Computed values

| formula | method | remark | result | observed |
|---|---|---|---|---|
| F-43m AlP(110) on I41/a CaMoO4(001) | r2SCAN+rVV10 with HSE06 band edges | - | hole barrier from AlP into CaMoO$_{4}$ 3.14 eV; electron barrier from CaMoO$_{4}$ into AlP 0.590 eV | - |
| Ge/Al$_{0.375}$Ga$_{0.625}$As interface grown on Ge(110) | HSE06 + SOC | - | hole barrier from Ge into Al$_{0.375}$Ga$_{0.625}$As 0.839 eV; calculated band gap E$_{g}$ of Ge 0.716 eV; calculated band gap E$_{g}$ of Al$_{0.375}$Ga$_{0.625}$As 1.81 eV | - |
| Pbca HfO2(010) on Cmc21 Si2N2O(110) | r2SCAN+rVV10 with HSE06 band edges | - | hole barrier from HfO$_{2}$ into Si$_{2}$N$_{2}$O -0.879 eV; electron barrier from Si$_{2}$N$_{2}$O into HfO$_{2}$ -1.52 eV | - |
| orthorhombic BaI$_{2}$(100) contacted by hexagonal WC(10$\bar{1}$0) | r2SCAN+rVV10 with HSE06 band edges | this method failed a lab check: a barrier's change between two metals on one substrate | n-type Schottky barrier 2.51 eV; p-type Schottky barrier 1.38 eV | - |
| rhombohedral Al$_{2}$O$_{3}$(01$\bar{1}$2)/β-TeO$_{3}$(01$\bar{1}$2) | r2SCAN+rVV10 with HSE06 band edges | - | hole barrier from Al$_{2}$O$_{3}$ into TeO$_{3}$ -0.242 eV; electron barrier from TeO$_{3}$ into Al$_{2}$O$_{3}$ 4.81 eV | - |
| cubic Rb$_{3}$AuO(110) with an antifluorite Rh$_{2}$P(110) overlayer | r2SCAN+rVV10 | - | shortest interatomic distance across the interface 3.47 Å; interface dipole potential step ΔV 3.31 eV | - |
| ferroelectric orthorhombic HfO$_{2}$(210) with an α-Al(111) overlayer | r2SCAN+rVV10 | - | shortest interatomic distance across the interface 1.84 Å; interface dipole potential step ΔV 0.763 eV | - |
| hexagonal CuAlO$_{2}$(11$\bar{2}$0)/hexagonal AlN(11$\bar{2}$0) | r2SCAN+rVV10 with HSE06 band edges | - | hole barrier from CuAlO$_{2}$ into AlN 1.00 eV; electron barrier from AlN into CuAlO$_{2}$ -1.14 eV | - |
| fcc Cu(111) with a NiAs-type RhTe(10$\bar{1}$1) overlayer, fit 4 | r2SCAN+rVV10 | - | work of interfacial separation 1.79 J/m^2; shortest interatomic distance across the interface 2.42 Å; ΔΦ (RhTe relative to Cu) -0.478 eV | - |
| Au on CdZnTe2(110) | r2SCAN | - | interface energy per unit area 0.640 J/m^2 | - |
| tetragonal Zr$_{2}$Ni(211) with an orthorhombic YGe$_{3}$(001) overlayer | r2SCAN+rVV10 | - | work of interfacial separation 3.44 J/m^2; shortest interatomic distance across the interface 2.30 Å; ΔΦ (YGe$_{3}$ relative to Zr$_{2}$Ni) -0.221 eV | - |
| hexagonal BaAgP(10$\bar{1}$0) with a hexagonal CdSe(10$\bar{1}$0) overlayer, fit 2 | r2SCAN+rVV10 | - | work of interfacial separation 0.561 J/m^2; shortest interatomic distance across the interface 2.72 Å; interface dipole potential step ΔV 0.878 eV | - |
| orthorhombic KAs(001) with an orthorhombic NiSi(011) overlayer | r2SCAN+rVV10 | - | shortest interatomic distance across the interface 2.42 Å; interface dipole potential step ΔV 3.60 eV | - |
| Mo(110) on HfSiO4(100) (zircon structure) | r2SCAN+rVV10 | - | interface distance d$_{int}$ 1.97 Å | - |
| hexagonal ZrNi$_{3}$(10$\bar{1}$0) with a cubic ScPd$_{3}$(110) overlayer | r2SCAN+rVV10 | - | work of interfacial separation 3.59 J/m^2; shortest interatomic distance across the interface 2.29 Å; ΔΦ (ScPd$_{3}$ relative to ZrNi$_{3}$) -0.399 eV | - |
| cubic GaSb(100) with a defect chalcopyrite ZnAl$_{2}$Te$_{4}$(100) overlayer | r2SCAN+rVV10 | - | shortest interatomic distance across the interface 2.60 Å | - |
| cubic CaF$_{2}$(111) with a cubic BAs(110) overlayer | r2SCAN+rVV10 | - | work of interfacial separation 0.628 J/m^2; shortest interatomic distance across the interface 1.47 Å; interface dipole potential step ΔV 1.92 eV | - |
| vertical PtSe$_{2}$/MoSe$_{2}$ heterostructure of monolayers | r2SCAN+rVV10 with HSE06 band edges | - | electron barrier from MoSe$_{2}$ into PtSe$_{2}$ -0.244 eV | - |
| rhombohedral LaCuO$_{2}$(01$\bar{1}$2) with an α-Al(111) overlayer | r2SCAN+rVV10 | this method failed a lab check: work of separation | work of interfacial separation 1.06 J/m^2 | - |
| Na(110) on YF3(010) (β-YF3 structure) | r2SCAN+rVV10 with HSE06 band edges | - | n-type Schottky barrier 2.16 eV | - |
| trigonal CaMg$_{2}$Bi$_{2}$(0001) contacted by orthorhombic Hf$_{3}$AlN(001) | r2SCAN+rVV10 with HSE06 band edges | this method failed a lab check: a barrier's change between two metals on one substrate | n-type Schottky barrier 0.303 eV | - |
| MnPS$_{3}$ (2L) | r2SCAN+rVV10 | this method failed a lab check: work of separation | interlayer separation energy 0.247 J/m^2 | - |
| vertical GeH/SiH heterostructure of monolayers | r2SCAN+rVV10 | - | E$_{bind}$ 5.35 meV/Å^2; vertical distance between the layers 1.96 Å; potential step due to the interface dipole 0.0248 eV | - |
| α-GaO(OH) | r2SCAN+rVV10 | - | E$_{form}$ -1.78 eV/atom | formation enthalpy = -705.1 kJ/mol (powder, from solubility measurements and heat-capacity entropy) |